First-principles data

Crystal & Symmetry & System & Functional & Remark & Result & expt. \\
\hline
Ag3Ga2 & R-3 & - & r²SCAN+SOC & doubtful & DOS within ~0.4 eV of E_F 0.244 states/eV per atom & - \\
SrSeO4 & Cmcm & (100) surface, 11.2 Å film & r2SCAN & - & computed E_gap 4.67 eV & - \\
CsGeSbBr6 & P312 & (11-20) surface, 3.6 Å film & HSEsol & - & ionization energy 6.46 eV & - \\
orthorhombic GeSe & - & - & r²SCAN+rVV10 & - & lattice parameter a 11.03 Å; b lattice parameter 3.805 Å; ρ 5.312 g/cm^3; mean NN distance 2.554 Å; mean nearest-neighbour (NN) distance of germanium for a coordination number of 3 2.561 Å & a = 10.833, b = 3.836, c = 4.395 Å (orthorhombic alpha-GeSe, single crystal, 250.7 K, Pnma setting, single-crystal XRD, on the paper's own axes), density 5.6 g/cm³ \\
ScAl4N5 & I-4m2 & V(Sc)^×, 50-atom host supercell, chemical potentials taken from the elemental phases & r2SCAN & - & energy of formation 8.68 eV & - \\
Cd2Hg4Se3S3 & P1 & - & MACE-MPA-0+D3(BJ) (machine-learned potential) & - & formation energy per atom -0.34 eV per atom & - \\
Cs2AgF5 & P4/mmm & - & PBEsol & - & formation energy per atom -1.99 eV per atom & - \\
AgAlO2 & Pna2_1 & Ru(Ag), substituted fraction x = 1/8 & GAM & doubtful: the moment doesn't fit the electron count, so bands are partly filled on this k-mesh & total magnetization of the cell 3.153 Bohr magnetons; maximum local spin moment 2.699 Bohr magnetons & - \\